Calculated properties

zinc-blende GaAs (F-43m) | DFT-LDA | longitudinal speed of sound in a polycrystal: 4.994 km/s | transverse speed of sound in a polycrystal: 2.916 km/s | elastic Debye temperature: 342.5 K [measured: longitudinal speed of sound = 5150 m/s, transverse speed of sound = 3.35 km/s (300 K), Debye temperature = 360 K (effective value at 300 K)]
rock-salt tin selenide | DFT (PBEsol) (remark: doubtful) | longitudinal speed of sound in a polycrystal: 3.983 km/s | transverse speed of sound in a polycrystal: 2.220 km/s | elastic Debye temperature: 247.8 K [measured: SnSe (Pnma): transverse speed of sound = 1250 m/s (ultrasonic pulse echo); SnSe (orthorhombic, Pnma): Debye temperature = 210 K (80 K); SnSe (α, Pnma): longitudinal speed of sound = 2717 m/s]
Ba2ZnTeO6 (Fm-3m) | DFT (PBEsol) | longitudinal speed of sound in a polycrystal: 5.537 km/s | transverse speed of sound in a polycrystal: 2.976 km/s | elastic Debye temperature: 416.9 K
zinc-blende tin carbide (F$\bar{4}$3m, #216) | vdW-DF-cx | longitudinal speed of sound in a polycrystal: 5.811 km/s | transverse speed of sound in a polycrystal: 3.491 km/s | elastic Debye temperature: 451.4 K
ordered Zr$_{0.75}$Ti$_{0.25}$Re$_2$ (P3m1, #156) | DFT (PBEsol) | longitudinal speed of sound in a polycrystal: 4.968 km/s | transverse speed of sound in a polycrystal: 2.205 km/s | elastic Debye temperature: 289.4 K
Cd4Te2SeS (P-42m) | DFT (PBE) | longitudinal speed of sound in a polycrystal: 3.353 km/s | transverse speed of sound in a polycrystal: 1.628 km/s | elastic Debye temperature: 170.9 K
Al6As4SbP (C222) | PET-MAD-S 1.6+D3(BJ) (machine-learned potential) | longitudinal speed of sound in a polycrystal: 5.708 km/s | transverse speed of sound in a polycrystal: 3.261 km/s | elastic Debye temperature: 378.5 K
In$_2$Al$_4$Ga$_2$As$_5$N$_3$ (Pm, #6) | PET-MAD-S 1.6 (machine-learned potential) | longitudinal speed of sound in a polycrystal: 5.542 km/s | transverse speed of sound in a polycrystal: 3.083 km/s | elastic Debye temperature: 385.3 K
In$_3$AlGa$_2$P$_3$As$_3$ (P31m, #157) | DFT (PBE) | longitudinal speed of sound in a polycrystal: 4.680 km/s | transverse speed of sound in a polycrystal: 2.655 km/s | elastic Debye temperature: 300.6 K
Li4Cd2SnGeS8 (Pm) | DFT (PBEsol) | longitudinal speed of sound in a polycrystal: 4.249 km/s | transverse speed of sound in a polycrystal: 2.144 km/s | elastic Debye temperature: 256.9 K
ordered In$_{0.8}$Ga$_{0.2}$Sb$_{0.2}$As$_{0.8}$ (Imm2, #44) | MACE-MPA-0+D3(BJ) (machine-learned potential) | longitudinal speed of sound in a polycrystal: 3.905 km/s | transverse speed of sound in a polycrystal: 1.970 km/s | elastic Debye temperature: 215.0 K
In$_2$GaAl$_3$P$_6$ (P31m, #157) | MACE-MPA-0 (machine-learned potential) | longitudinal speed of sound in a polycrystal: 6.253 km/s | transverse speed of sound in a polycrystal: 3.339 km/s | elastic Debye temperature: 392.4 K
zinc-blende GaSb (F-43m) | CHGNet 0.3.0 (machine-learned potential) | longitudinal speed of sound in a polycrystal: 2.855 km/s | transverse speed of sound in a polycrystal: 1.003 km/s | elastic Debye temperature: 109.2 K [measured: longitudinal speed of sound = 4.3 km/s, transverse speed of sound = 2.52 km/s, Debye temperature = 266 K (zincblende, 300 K)]
L10 FeNi | DFT (PBEsol) | longitudinal speed of sound in a polycrystal: 6.253 km/s | transverse speed of sound in a polycrystal: 3.421 km/s | elastic Debye temperature: 514.5 K [measured: FeNi (alloy, Fm-3m): Debye temperature = 419 K (from elastic constants, from low-temperature single-crystal elastic constants)]
cubic BaTiO3 (Pm-3m) | DFT (PBE) | longitudinal speed of sound in a polycrystal: 7.170 km/s | transverse speed of sound in a polycrystal: 4.234 km/s | elastic Debye temperature: 591.9 K [measured: BaTiO3 (P4mm): longitudinal speed of sound = 5.3 km/s (piezoelectric transducer material), transverse speed of sound = 3160 m/s (298 K, poled ceramic, constant D (piezoelectrically stiffened))]
ordered Sn$_{0.2}$Si$_{0.3}$Ge$_{0.5}$C (C2, #5) | MACE-MPA-0 (machine-learned potential) | longitudinal speed of sound in a polycrystal: 7.630 km/s | transverse speed of sound in a polycrystal: 4.373 km/s | elastic Debye temperature: 623.1 K